Benchmark for C2H8Br2N4S2Se (P21/c)

Volume: calculated: r2SCAN+rVV10 13.55 Å³/atom | expt.: 13.92 Å³/atom (diffraction)